[rev-vdW-DF2] ZrHfSe2Te2 in P2/m: bulk modulus = 30 GPa
[PET-OMat-S+D3(BJ) (machine-learned potential)] LiCuAg2Cl4 in Amm2: energy relative to the I-42m ordering = -0.773 meV atom⁻¹
[TASK] C12O12Ru4S4 in I-43m, at 1.5 GPa: calculated band gap = 3.18 eV
[DFT-PBEsol] Ba2TlNbO6 in C2/m: ΔHf = -2.45 eV per atom
[optB86b-vdW] Xe in P63/mmc: calculated band gap = 6.12 eV; vs experiment: Xe (Fm-3m): band gap = 9.3 eV (exciton series limit in absorption and reflection)
[DFT-PBEsol] CaZnV2O7 in C2: transverse elastic wave velocity in the polycrystal = 2.659 km s⁻¹, θD from elastic constants = 378.8 K
[DFT-PBEsol] WMoRuNi in Pmm2: transverse elastic wave velocity in the polycrystal = 2.876 km s⁻¹, θD from elastic constants = 401.2 K
[DFT-PBEsol] Hf2C in P-3m1, same cell size and shape as Ta2C: DOS within ~0.2 eV of EF = 0.545 states/eV per atom, mean Fermi velocity ⟨vF⟩ = 3.609 10⁵ m/s, GH = 104.6 GPa, aggregate Young's modulus Y (VRH) = 275.9 GPa, elastic stiffness c11 = 492.3 GPa, elastic stiffness c12 = 135.6 GPa
[DFT-r2SCAN] ZnCdHg4S2Se4 in Cm, +4.5% biaxial strain parallel to (100), zero out-of-plane strain: ΔE vs. the undeformed cell = 36.99 meV atom⁻¹, half-trace of the in-plane stress tensor (compression negative) = 4.481 GPa
[DFT (LDA)] ScBiTe in P4/nmm: ΔHf = -0.80 eV per atom
[DFT-PBEsol] NbAs2 in C2/m, -3% biaxial strain in the (100) plane, other dimensions held: ΔE vs. the undeformed cell = 34.21 meV atom⁻¹, half-trace of the in-plane stress tensor (compression negative) = -10.81 GPa
[DFT (LDA)] Ti5WPt4 in P4/mmm: DOS within ~0.2 eV of EF = 1.080 states/eV per atom
[DFT-r2SCAN] HfFeSb in P63mc: DOS within ~0.2 eV of EF = 0.398 states/eV per atom, spin polarization P close to the Fermi level = -21.64 %, largest on-site spin moment = 1.960 Bohr magnetons
[PET-OMat-S (machine-learned potential)] MnNiSn4 in P4/mmm (remark: not the ground state; without LO-TO splitting): highest optical phonon frequency at Γ = 175 1/cm
[DFT-HSE06] Pb2In2S3Po2 in P-3m1: calculated smallest direct gap = 0.260 eV
[MACE-MPA-0 (machine-learned potential)] Mo4CrSi3 in I4/mcm, biaxially strained by +1% in the (100) plane: ΔE vs. the undeformed cell = 3.472 meV atom⁻¹, half-trace of the in-plane stress tensor (compression negative) = 3.974 GPa